With r2SCAN, we obtain for C3Mo2ScZr (Cm) a ⟨V_Bader⟩(Sc) of 10.0 Å3, a ⟨V_Bader⟩(Zr) of 13.1 Å3, a ⟨V_Bader⟩(Mo) of 15.7 Å3 and a ⟨V_Bader⟩(C) of 12.4 Å3.
Calculations on CCrK3O7P (P21/m) with r²SCAN+U yield a m(Cr) of 3.11 μB.
With r2SCAN, we obtain for As2NiPdSr (I4/mmm) a formation enthalpy of -0.81 eV per atom.
With r2SCAN, we obtain for Pd5Se4 (P21/c) a Pd 4d PDOS per atom integrated over occupied states of 9.1, an E_F-referenced center of mass of the occupied Pd 4d partial DOS of -3.07 eV, a Se 4p PDOS per atom integrated over occupied states of 4.3 and an E_F-referenced center of mass of the occupied Se 4p partial DOS of -3.89 eV.
With r2SCAN, we obtain for BaZn11 (I41/amd) a maximum ρλ over the transport axes of 29.7 ×10⁻¹⁶ Ω m².
With r2SCAN, we obtain for Au3Ba2Ga4Mg (P-4m2) a Ba 5p PDOS per atom integrated over occupied states of 6.0, an E_F-referenced center of mass of the occupied Ba 5p partial DOS of -13.41 eV, an Au 5d PDOS per atom integrated over occupied states of 9.6, an E_F-referenced center of mass of the occupied Au 5d partial DOS of -4.82 eV, a Ga 4s PDOS per atom integrated over occupied states of 1.5 and an E_F-referenced center of mass of the occupied Ga 4s partial DOS of -5.98 eV.
Calculations on Ba3Cu3Ga8 (Immm) with r2SCAN yield an imaginary part of the interband dielectric function at 0.5 eV of 52, an imaginary part of the interband dielectric function at 0.75 eV of 39, an imaginary part of the interband dielectric function at 1 eV of 32, an imaginary part of the interband dielectric function at 1.25 eV of 29, an imaginary part of the interband dielectric function at 1.5 eV of 28 and an imaginary part of the interband dielectric function at 2 eV of 24.
Calculations on MnSi2VY (I-4m2) with r2SCAN yield a formation enthalpy of -0.66 eV per atom.
Calculations on HfLiS4Y (Imma) with r2SCAN yield a conduction-band density-of-states effective mass of 0.57 m_e, a CB effective density of states at 300 K of 1.1e+19 cm⁻³, a splitting between the lowest and second-lowest conduction bands of 0.19 eV, a m_h* of 0.75 m_e, a hole DOS effective mass of 0.91 m_e and a valence band effective density of states N_v at 300 K of 2.2e+19 cm⁻³.
Calculations on CuF6Zn (R-3) with r2SCAN yield an imaginary part of the interband dielectric function at 3 eV of 2.8 and an imaginary part of the interband dielectric function at 5 eV of 0.88.
Calculations on YbRhF6 (Fm-3m) with r2SCAN yield an electron band mass of 40.00 m_e.
With r²SCAN + spin-orbit coupling, we obtain for O4SeTl2 (Pnma) a SOC-induced valence-band spin splitting of 0.00 meV, a valence-band spin-splitting coefficient α of 0.00 eV Å, an energy separation of the spin-split conduction bands of 0.00 meV and a conduction-band spin-splitting coefficient α of 0.00 eV Å.
With r²SCAN+U, we obtain for Rb2NiSnF6 (Fm-3m) a formation enthalpy of -2.61 eV per atom.
Calculations on Heusler Ru2TaAl (Fm-3m) with r2SCAN yield a reflectance at 450 nm of 53 %, a reflectance at 550 nm of 51 %, a reflectance at 633 nm of 51 % and a reflectance at 650 nm of 51 %.
With r2SCAN, we obtain for Mo2Nb5Ti5 (C2/m) a density of states at the Fermi energy of 1.27 per eV per atom.
With r2SCAN, we obtain for Si7Y4 (C2/m) a bare plasma frequency ω_pl of 3.07 eV, a root-mean-square Fermi velocity of 4.00 ×10⁵ m/s, a resistivity–mean free path product (ρλ) of 22.8 ×10⁻¹⁶ Ω m², a minimum unscreened plasma frequency of 2.43 eV, an ω_p,max of 3.42 eV and a ρλ product along the best axis of 19.1 ×10⁻¹⁶ Ω m².
With r2SCAN, we obtain for AuCu2Y3 (P-3m1) a lightness in the CIE L*a*b* color space of 68, a CIELAB a* of 8, a b* coordinate in CIELAB colour space of 11 and a chroma in the CIE L*a*b* colour space of 13.
Calculations on La12Ni6Si (Im-3) with r2SCAN yield a mean atomic volume of 27.4 Å³ per atom.
With r²SCAN+rVV10, we obtain for NiNpSe3Tl (P21/m) a N(E_F) including spin-orbit coupling of 0.34 per eV per atom.
Calculations on La2Au4Ga3Sn (P-4m2) with r2SCAN yield a Ga 4s PDOS per atom integrated over occupied states of 1.3, an E_F-referenced center of mass of the occupied Ga 4s partial DOS of -6.48 eV, a Ga 4p PDOS per atom integrated over occupied states of 2.4, an E_F-referenced center of mass of the occupied Ga 4p partial DOS of -3.03 eV, a Sn 5s PDOS per atom integrated over occupied states of 1.4 and an E_F-referenced center of mass of the occupied Sn 5s partial DOS of -7.74 eV.
Calculations on Au2Si3Y2 (Cmcm) with r2SCAN (remark: metallic, and in good metals electrons carry most of the heat) yield a ratio of bulk to shear moduli (K/G) of 2.04, a speed of longitudinal sound waves of 4.83 km s⁻¹, a transverse sound velocity of 2.63 km s⁻¹, a mean sound speed of 2.93 km s⁻¹, a Debye temperature θ_D of 327 K and a theoretical minimum κ_L of 0.79 W m⁻¹ K⁻¹.
With r2SCAN, we obtain for BiNa2O4Sc (P2/m) a hull distance of 95 meV atom⁻¹, an E_coh of 4.68 eV per atom, a ρ of 5.66 g/cm^3 and a heat of formation with spin-orbit effects included of -2.143 eV per atom.
Calculations on KCON5 (P21/c) with r2SCAN yield a N 2p PDOS per atom integrated over occupied states of 3.0 and a band center ε_2p − E_VBM of occupied N states of -4.60 eV.
With r2SCAN, we obtain for MgO8S2Tl (R-3) a Tl-site V_zz of 7.85 ×10²¹ V/m², an EFG asymmetry parameter η at the Tl site of 0.99, a Mg-site V_zz of -0.40 ×10²¹ V/m², an EFG asymmetry parameter η at the Mg site of 0.85, an absolute value of eQV_zz/h at the magnesium nucleus of 1.95 MHz and a highest NQR transition frequency for Mg of 0.527 MHz.
With r²SCAN+rVV10, we obtain for C2H3CuN4S (P21/c) a hull distance of 314 meV atom⁻¹, an E_coh of 4.34 eV per atom and a ρ of 2.56 g/cm^3.
Calculations on CeCo2As2 (I4/mmm) with r2SCAN yield a magnetization M of 0.29 μ_B/atom. Experiment gives it a saturation moment per atom of 0.2 μB (single crystal, 2 K, magnetization against field).
Calculations on Ni2O6SbZn (R3) with r²SCAN+U yield a logarithmic derivative of the magnetic moment with respect to volume of 0.41 and a bulk modulus (K) of 178 GPa.
With r2SCAN, we obtain for Au3Ga2Zn2 (C2/m) a reflectance at 450 nm of 68 %, a reflectance at 550 nm of 70 %, a reflectance at 633 nm of 73 % and a reflectance at 650 nm of 73 %.
With r2SCAN, we obtain for AlSr5 (C2/m) a mean atomic volume of 47.6 Å³ per atom.
Calculations on Bi2RhSr (Cmcm) with r²SCAN+rVV10 yield a lightness in the CIE L*a*b* color space of 74, a CIELAB a* of 0.00, a b* coordinate in CIELAB colour space of 7 and a chroma in the CIE L*a*b* colour space of 7.
With r²SCAN+U, we obtain for F5LaNi (C2/c) an absolute value of eQV_zz/h at the nickel nucleus of 18.1 MHz and a highest NQR transition frequency for Ni of 9.12 MHz.
Calculations on Mn2Na3ScSe6 (C2/m) with r2SCAN yield a ⟨V_Bader⟩(Na) of 9.5 Å3, a ⟨V_Bader⟩(Mn) of 11.5 Å3, a ⟨V_Bader⟩(Sc) of 10.6 Å3 and a ⟨V_Bader⟩(Se) of 33.6 Å3.